First-principles data

BGO (Bi₄Ge₃O₁₂), structure relaxed at the r²SCAN level by G0W0 and the Bethe-Salpeter equation, for the lowest exciton, which may be dark or indirect -> theoretical optical gap E_opt 5.02 eV; vs experimental value: band gap = 4.1 eV (eulytite, 298 K, approximate value)
Na₂Ti₃O₇ [P2₁/m], structure relaxed at the r²SCAN level by r2SCAN with independent particles and HSE06's gap, where absorption reaches 1 per μm -> theoretical optical gap E_opt 4.85 eV; vs experimental value: optical gap = 3.7 eV (pristine, undoped, UV-vis diffuse reflectance)
Tl₃CuNb₂Se₁₂ [P2₁/c], r2SCAN+rVV10 optimized structure by r2SCAN+rVV10 with independent particles and HSE06's gap, where absorption reaches 1 per μm -> theoretical optical gap E_opt 1.73 eV
zinc-blende CuCl, structure relaxed at the r²SCAN level by r2SCAN with independent particles and HSE06's gap, where absorption reaches 1 per μm -> theoretical optical gap E_opt 2.42 eV; vs experimental value: band gap = 3.4 eV (zincblende)
Pb₅S₂I₆ [C2/m], r2SCAN+rVV10 optimized structure by G0W0 and the Wannier-Mott model, for the lowest exciton, which may be dark or indirect (remark: with the binding by the Wannier–Mott model) -> theoretical optical gap E_opt 2.71 eV; vs experimental value: optical gap = 2.0 eV (single crystal, 298 K, approximate value, reflectance)
Ba₃Bi₂TeO₉ [P3̄c1], structure relaxed at the r²SCAN level by r2SCAN with independent particles and HSE06's gap, where absorption reaches 1 per μm (remark: by direct transitions alone, 0.28 eV above the indirect gap) -> theoretical optical gap E_opt 3.38 eV
AsI3 [R-3], on the r2SCAN+rVV10 structure by G0W0 and the Bethe-Salpeter equation, for the lowest exciton, which may be dark or indirect (remark: estimated for the indirect exciton, with the direct one at 2.97 eV) -> theoretical optical gap E_opt 2.90 eV; vs experimental value: band gap = 2.08 eV (293 K, indirect, optical absorption)
chalcopyrite ZnGeAs₂ [I4̄2d], structure relaxed at the r²SCAN level by G0W0 and the Wannier-Mott model, for the lowest exciton, which may be dark or indirect (remark: with the binding by the Wannier–Mott model) -> theoretical optical gap E_opt 1.02 eV; vs experimental value: band gap = 1.15 eV
EuMg2Sb2 [P-3m1], on the r2SCAN+rVV10 structure by r2SCAN+rVV10 with independent particles and HSE06's gap, where absorption reaches 1 per μm (remark: by direct transitions alone, 0.72 eV above the indirect gap) -> theoretical optical gap E_opt 1.75 eV
ZrSiO₄ [I4₁/amd], structure relaxed at the r²SCAN level by r2SCAN with independent particles and G0W0's gap, where absorption reaches 1 per μm (remark: by direct transitions alone, 0.32 eV above the indirect gap) -> theoretical optical gap E_opt 7.62 eV; vs experimental value: band gap = 7.1 eV (estimate from synchrotron-excited luminescence spectra)
rutile SnO₂ [P4₂/mnm], structure relaxed at the r²SCAN level by r2SCAN with independent particles and HSE06's gap, where absorption reaches 1 per μm -> theoretical optical gap E_opt 3.62 eV; vs experimental value: band gap = 3.5 eV (n-type electrode)
K₂PdSe₁₀ [Pbam], r2SCAN+rVV10 optimized structure by r2SCAN+rVV10 with independent particles and HSE06's gap, where absorption reaches 1 per μm -> theoretical optical gap E_opt 1.89 eV
Ga4SnS7 [Pc], on the r2SCAN structure by r2SCAN with independent particles and HSE06's gap, where absorption reaches 1 per μm (remark: by direct transitions alone, 0.35 eV above the indirect gap) -> theoretical optical gap E_opt 3.59 eV; vs experimental value: band gap = 3.1 eV
Cs₂CdSn₃Se₈ [P2₁2₁2₁], r2SCAN+rVV10 optimized structure by G0W0 and the Wannier-Mott model, for the lowest exciton, which may be dark or indirect (remark: with the binding by the Wannier–Mott model) -> theoretical optical gap E_opt 2.38 eV; vs experimental value: band gap = 2.16 eV (orthorhombic)
AlSb [F4̄3m], r2SCAN+rVV10 optimized structure by r2SCAN+rVV10 with independent particles and G0W0's gap, where absorption reaches 1 per μm (remark: by direct transitions alone, 0.58 eV above the indirect gap) -> theoretical optical gap E_opt 2.57 eV; vs experimental value: band gap = 1.6 eV (300 K)
corundum-type Mg₄Ta₂O₉ [P3̄c1], structure relaxed at the r²SCAN level by G0W0 and the Bethe-Salpeter equation, for the lowest exciton, which may be dark or indirect -> theoretical optical gap E_opt 5.83 eV
orthorhombic LaGaO3 [Pnma], on the r2SCAN structure by G0W0 and the Wannier-Mott model, for the lowest exciton, which may be dark or indirect (remark: with the binding by the Wannier–Mott model) -> theoretical optical gap E_opt 5.64 eV; vs experimental value: band gap = 4.4 eV (orthorhombic perovskite)
LaSbS₂Br₂ [P2₁/c], r2SCAN+rVV10 optimized structure by r2SCAN+rVV10 with independent particles and HSE06's gap, where absorption reaches 1 per μm -> theoretical optical gap E_opt 3.09 eV
OsTe₂ [Pa3̄], structure from HSE06 relaxation by r2SCAN with independent particles and HSE06's gap, where absorption reaches 1 per μm (remark: by direct transitions alone, 0.22 eV above the indirect gap) -> theoretical optical gap E_opt 0.78 eV
carlinite (Tl₂S), r2SCAN+rVV10 optimized structure by G0W0 and the Wannier-Mott model, for the lowest exciton, which may be dark or indirect (remark: estimated for the indirect exciton, with the direct one at 1.66 eV, and with the binding by the Wannier–Mott model) -> theoretical optical gap E_opt 1.54 eV; vs experimental value: band gap = 1.12 eV (anti-CdI2-type superstructure, optical absorption)
shcherbinaite (V₂O₅), r2SCAN+rVV10 optimized structure by r2SCAN+rVV10 with independent particles and HSE06's gap, where absorption reaches 1 per μm (remark: by direct transitions alone, 0.53 eV above the indirect gap) -> theoretical optical gap E_opt 3.80 eV; vs experimental value: optical gap = 2.38 eV (orthorhombic layered (Pmmn), optical reflectance)
Zn3As2 [P42/nmc], on the r2SCAN structure by G0W0 and the Wannier-Mott model, for the lowest exciton, which may be dark or indirect (remark: with the binding by the Wannier–Mott model) -> theoretical optical gap E_opt 0.57 eV; vs experimental value: Zn3As2 (phase not stated): band gap = 0.9 eV
perite PbBiO₂Cl, structure relaxed at the r²SCAN level by G0W0 and the Wannier-Mott model, for the lowest exciton, which may be dark or indirect (remark: with the binding by the Wannier–Mott model) -> theoretical optical gap E_opt 3.34 eV; vs experimental value: optical gap = 2.45 eV (at an unstated temperature, by diffuse reflectance, on a powder)
δ-NaAsSe₂, r2SCAN+rVV10 optimized structure by G0W0 and the Wannier-Mott model, for the lowest exciton, which may be dark or indirect (remark: with the binding by the Wannier–Mott model) -> theoretical optical gap E_opt 1.90 eV; vs experimental value: NaAsSe2 (gamma, monoclinic Pc): band gap = 1.87 eV (powder, 300 K, diffuse reflectance)
NaInO₂ [R3̄m], structure relaxed at the r²SCAN level by G0W0 and the Bethe-Salpeter equation, for the lowest exciton, which may be dark or indirect (remark: estimated for the indirect exciton, with the direct one at 3.99 eV) -> theoretical optical gap E_opt 3.91 eV; vs experimental value: band gap = 3.9 eV (rhombohedral delafossite, powder, diffuse reflectance spectroscopy)
InI [Cmcm], on the r2SCAN+rVV10 structure by G0W0 and the Wannier-Mott model, for the lowest exciton, which may be dark or indirect (remark: estimated for the indirect exciton, with the direct one at 2.05 eV, and with the binding by the Wannier–Mott model) -> theoretical optical gap E_opt 1.90 eV
RuIn₃ [P4₂/mnm], structure relaxed at the r²SCAN level by r2SCAN with independent particles and HSE06's gap, where absorption reaches 1 per μm (remark: by direct transitions alone, 0.58 eV above the indirect gap) -> theoretical optical gap E_opt 1.15 eV
γ-CuI [F4̄3m], r2SCAN+rVV10 optimized structure by r2SCAN with spin-orbit coupling, by independent particles and with the shift to HSE06's gap, where absorption reaches 1 per μm -> theoretical optical gap E_opt 2.62 eV; vs experimental value: band gap = 3.1 eV (zincblende)
La₄InSbS₉ [P4₁2₁2], structure relaxed at the r²SCAN level by r2SCAN with independent particles and HSE06's gap, where absorption reaches 1 per μm -> theoretical optical gap E_opt 3.22 eV; vs experimental value: optical gap = 2.07 eV
monoclinic Ga₂Se₃, structure relaxed at the r²SCAN level by r2SCAN with independent particles and HSE06's gap, where absorption reaches 1 per μm -> theoretical optical gap E_opt 2.26 eV; vs experimental value: band gap = 2.04 eV (β, 77 K, indirect, electroabsorption)
Ba₃Tb₂P₄S₁₆ [Pbcn], structure relaxed at the r²SCAN level by r2SCAN with independent particles and HSE06's gap, where absorption reaches 1 per μm (remark: 4f levels left out) -> theoretical optical gap E_opt 3.56 eV
CaTa4O11 [P6322], on the r2SCAN structure by r2SCAN with independent particles and HSE06's gap, where absorption reaches 1 per μm (remark: by direct transitions alone, 0.09 eV above the indirect gap) -> theoretical optical gap E_opt 5.23 eV; vs experimental value: band gap = 4.4 eV (powder)